First-principles data

* HfNbMn2 (P4/mmm), (110) face, 4.3 Å thick: PBEsol average nearest-neighbour interatomic distance 2.462 Å, distance between the top and bottom atomic planes of the slab 2.408 Å, shortest interatomic distance d_min 2.418 Å
* Sn2TiO4 (P42/mbc), Ag_{Sn}, site fraction 1/8: HSE06 calculated widest gap in the density of states around EF 1.584 eV, calculated E_gap (HOMO-LUMO) 0.000 eV [experimental value: Sn2TiO4 (P42/mbc): optical gap = 1.5 eV (roughly, the onset of the photovoltage, at an unstated temperature, by surface photovoltage spectroscopy, on a powder)]